Simulation summary

Compound & Symmetry & Case & expt. & Functional & Result \\
\hline
ordered In$_{0.6}$Ga$_{0.4}$P$_{0.6}$Sb$_{0.4}$ & F222 & - & - & r²SCAN & unit cell dimension a 5.980 angstrom; unit cell dimension b 5.978 angstrom; lattice constant c 30.09 angstrom; ρ$_{calc}$ 5.066 g/cm³; mean nearest-neighbor separation 2.548 angstrom; mean P–neighbor distance (4 nearest neighbors) 2.534 angstrom \\
AuZr$_{3}$Hf$_{3}$Sb$_{2}$ & P31m & - & - & r²SCAN & unit cell dimension a 7.745 angstrom; lattice constant c 3.787 angstrom \\
PdRb$_{2}$F$_{2}$Cl$_{2}$ & Pmm2 & K dopant on a Rb site (site 2 of 2), on 1 of 8 sublattice sites & - & r²SCAN & unit cell dimension a 3.899 angstrom; unit cell dimension b 6.735 angstrom; lattice constant c 6.789 angstrom; doped-site bond distance d$_{avg}$, averaged over the 4 nearest neighbours 2.864 angstrom; change in cell volume per atom -1.155 % \\
D03 GaFe$_{3}$ & Fm-3m & - & a = 5.812 Å & PBEsol & unit cell dimension a 5.668 angstrom \\